Calculated properties

crystal	space group	experiment	method	atomic volume [Å³/atom]
Li2ZrN2	P-3m1	-	r2SCAN	10.1
ZnGa2Se3S	P1	-	r2SCAN	23.4
Pr2Ta2O7Cl2	C2/m	-	r2SCAN	14.9
Na3CrCl6	P-31c	-	r²SCAN+U	24.1
BaMn2O3	Immm	volume = 14.23 Å³/atom (diffraction)	r²SCAN+U	14.2
double perovskite Ca2InOsO6	-	-	r2SCAN	12.2
HgZnS2	P-4m2	-	r2SCAN	22.6
SrCu4TiO(PO4)4	P42_12	volume = 11.76 Å³/atom (296 K, diffraction)	r2SCAN	11.8